Computed values

Calculations on InGa<sub>2</sub>Al<sub>3</sub>N<sub>6</sub> (P3m1) (uniaxial [0001] strain of -3%, laterally clamped) with DFT-PBE yield a calculated lowest direct band-gap energy E<sub>dir</sub> of 1.428 eV.
With DFT-HSE06, we obtain for HgTe (P3<sub>2</sub>21) a calculated lowest direct band-gap energy E<sub>dir</sub> of 1.278 eV. When HgTe (F-43m) is measured, the band gap is 0 eV (a semimetal, at an unstated temperature).
With mBJ, we obtain for YAlGa2N4 (I-4) (-0.8% uniaxial strain along [001]) a calculated lowest direct band-gap energy E<sub>dir</sub> of 3.737 eV.
Calculations on Ag<sub>2</sub>PbGeO<sub>4</sub> (Ama2) with optB88-vdW yield a calculated lowest direct band-gap energy E<sub>dir</sub> of 1.604 eV.
With DFT-HSE06, we obtain for Ba<sub>2</sub>TiSnO<sub>6</sub> (P4/mmm) (+4.5% (001) biaxial strain) a calculated lowest direct band-gap energy E<sub>dir</sub> of 2.717 eV.
With HSE06@PBE, we obtain for TlGaO<sub>2</sub> (Fd-3m) (under an applied pressure of 5 GPa) a calculated lowest direct band-gap energy E<sub>dir</sub> of 3.710 eV.
Calculations on fluorite CaF<sub>2</sub> (+3% strain applied along the [001] axis) with HSE06@PBE yield a calculated lowest direct band-gap energy E<sub>dir</sub> of 9.578 eV. When unstrained CaF2 (Fm-3m) is measured, the smallest direct gap is 12.1 eV (far-UV reflectance).
Calculations on HfTiO<sub>4</sub> (Pc) (-1% (001) biaxial strain) with DFT-PBE yield a calculated lowest direct band-gap energy E<sub>dir</sub> of 2.942 eV.
With MS2, we obtain for a sheet of WSSe (in-plane ε<sub>xx</sub> = ε<sub>yy</sub> = -0.75%) a calculated lowest direct band-gap energy E<sub>dir</sub> of 1.928 eV.
Calculations on a sheet of Sb<sub>2</sub>Te<sub>3</sub> (uniaxially strained in-plane by +4%, normal to a shortest lattice vector) with HSE06@PBE yield a calculated lowest direct band-gap energy E<sub>dir</sub> of 1.157 eV.
With GW (G0W0@PBE), we obtain for LiSrGaP2 (I-4m2) (on the lattice of LiBaGaP2) a calculated lowest direct band-gap energy E<sub>dir</sub> of 1.525 eV.
Calculations on Ge<sub>2</sub>SiN<sub>4</sub> (Cc) with HSE06@PBE yield a calculated lowest direct band-gap energy E<sub>dir</sub> of 3.927 eV.
Calculations on Ba<sub>2</sub>LiInO<sub>4</sub> (P4/mmm) with DFT (LDA) yield a calculated lowest direct band-gap energy E<sub>dir</sub> of 1.836 eV.
With DFT-HSE06, we obtain for SrCaPbTiO<sub>6</sub> (I-4) (-2.25% equibiaxial strain in (001), other strain components zero) a calculated lowest direct band-gap energy E<sub>dir</sub> of 3.380 eV.
With r2SCAN+rVV10, we obtain for BaPbZr<sub>2</sub>O<sub>6</sub> (Pmm2) a calculated lowest direct band-gap energy E<sub>dir</sub> of 4.092 eV.
With optB86b-vdW, we obtain for LiAgS<sub>2</sub> (Pnnm) a calculated lowest direct band-gap energy E<sub>dir</sub> of 0.838 eV.